Computed values

According to LDA, Fe2PtB2 in P4/mbm (on the lattice of Fe2NiB2) has a N(E) within ~0.2 eV of E_F of 0.919 states/eV per atom, a spin polarisation in the vicinity of the Fermi level of -8.11 % and a highest spin magnetic moment among all atomic sites of 0.196 μB.
At the LDA level, NiAs-type titanium(II) selenide shows a N(E) within ~0.2 eV of E_F of 0.672 states/eV per atom and an average Fermi velocity of 2.309 10⁵ m/s.
At the GGA-PBEsol level, anatase titanium(IV) oxide in No. 141 (-1% biaxial strain in the (001) plane) shows a static k value of 41.3. As measured, unstrained TiO2 (anatase, I41/amd) has a static permittivity of 30.
At the vdW-DF-cx level, BaMn2NP in No. 63 (remark: not the ground state) shows a calculated band gap of 0.00 eV.
According to HSE06, HfMo3N2 in No. 99 has an incompressibility of 301 GPa.
At the MACE-MPA-0 (machine-learned potential) level, Rh4CoNiZn6 in No. 139 shows an elastic constant C44 of 95.33 GPa, a Poisson's ratio from the Hill-averaged bulk and shear moduli of 0.310, a polycrystalline longitudinal elastic wave velocity v_l of 5.013 km s⁻¹, an isotropic aggregate V_S of 2.629 km s⁻¹ and a θ_D from elastic constants of 369.1 K.
According to PET-OMat-S (machine-learned potential), Co in P4132 (-3% biaxial strain in the (110) plane) has an atomic volume of 10.6 Å³ per atom. In experiments on unstrained Co (Fm-3m), the volume is 11.13 Å³/atom (291 K, diffraction).
At the GGA-PBEsol level, RaPtCl6 in No. 166 shows a median optical transition energy E_med of 5.670 eV.
According to GGA-PBEsol, monoclinic nickel tungsten oxide has an electron effective mass of 0.84 m_0.
At the SevenNet-l3i5+D3(BJ) (machine-learned potential) level, C16H15 in No. 2 (at 0.5 GPa) shows an atomic volume of 8.2 Å³ per atom.
At the GGA-PBEsol level, aluminium tetraoxycarbide (Al4CO4) in No. 36 (+1% uniaxial strain along [100]) shows a strong-absorption onset (α = 10 μm⁻¹) of 5.018 eV, a R at 589 nm of 9.999 %, a refractive index n (λ = 589 nm) of 1.925, an absorption index k at 589 nm of 0.000, a refractive index n (λ = 193 nm) of 2.349 and an absorption index k at 193 nm of 0.804. In experiments on unstrained Al4CO4 (orthorhombic), the refractive index is 1.985 (at 589 nm, least principal value).
At the PET-OMat-S (machine-learned potential) level, PdNi3Ge2 in No. 99 shows an atomic volume of 13.2 Å³ per atom.
According to r²SCAN, VPd5 in No. 65 has a magnetic moment of 0.23 μB/atom.
At the r²SCAN level, CuAg3Zn2Si2S8 in No. 1 shows a longest S–neighbour distance in the first coordination sphere of 2.570 Å.
At the MACE-MPA-0 (machine-learned potential) level, InAsSTe2 in No. 44 shows an atomic volume of 28.6 Å³ per atom.
According to GGA-PBEsol, K2LiBi in Cmcm has a hole effective mass (harmonic mean over directions) of 1.395 m_0, an isotropic shear modulus μ (Hill approximation) of 8.27 GPa, a Hill-averaged Young's modulus of 20.78 GPa, a Poisson's ratio from the Hill-averaged bulk and shear moduli of 0.256 and a polycrystalline longitudinal elastic wave velocity v_l of 2.740 km s⁻¹.
At the GGA-PBEsol level, Sn3Si2GeN8 in No. 8 (at 10 GPa) shows an electron effective mass of 0.32 m_0.
At the HSE06+D3 level, carbon bisulfide (CS2) in No. 205 (-1.6% biaxial strain in the (001) plane) shows an atomic volume of 30.2 Å³ per atom.
At the r²SCAN level, LiAg2SbSe4 in No. 111 (remark: without LO-TO splitting) shows a top zone-centre optical mode of 354 cm⁻¹.
According to PET-OMat-S (machine-learned potential), ScTiZr6 in No. 187 has an atomic volume of 22.6 Å³ per atom.
According to r²SCAN, MnCd2 in No. 123 (remark: not the ground state) has a magnetic moment of 1.25 μB/atom.
According to PET-OMat-S (machine-learned potential), BaRu3Ni2 in No. 191 has an atomic volume of 17.1 Å³ per atom.
According to LDA+U, NaNCO in Cm (remark: doubtful) has a hole effective mass (harmonic mean over directions) of 2.518 m_0.
At the SevenNet-l3i5 (machine-learned potential) level, Eu4Sb2O in No. 139 shows an atomic volume of 28.8 Å³ per atom.
At the SCAN level, YGe2 in No. 63 (on the lattice of YSi2) shows a N(E) within ~0.2 eV of E_F of 0.394 states/eV per atom.
According to GGA-PBEsol, Mn3Co in P-4m2 has a N(E) within ~0.4 eV of E_F of 1.252 states/eV per atom and a highest spin magnetic moment among all atomic sites of 0.971 μB.
According to PET-OMat-S (machine-learned potential), TbMnSb2 in No. 129 has an atomic volume of 24.0 Å³ per atom.
According to r²SCAN, Sr2HfPtO6 in No. 225 (at 10 GPa) has a strong-absorption onset (α = 10 μm⁻¹) of 4.530 eV, a R at 589 nm of 15.52 %, a refractive index n (λ = 589 nm) of 2.300 and an absorption index k at 589 nm of 0.000.
At the r²SCAN+rVV10 level, ZrNbSe3Te in No. 6 (+3% biaxial strain in the (001) plane) shows a longest Te–neighbour distance in the first coordination sphere of 2.916 Å and a strain along the (001) plane normal of -1.585 %.
At the PET-MAD-S 1.6 (machine-learned potential) level, Mg3La4Ag in No. 123 shows an atomic volume of 30.4 Å³ per atom.
According to r²SCAN, Ag4Pt in R-3m has an incompressibility of 131 GPa.
At the HSE06 level, Na4UO5 in No. 87 (+2.25% uniaxial strain along [001], other dimensions held) shows a calculated band gap of 4.12 eV.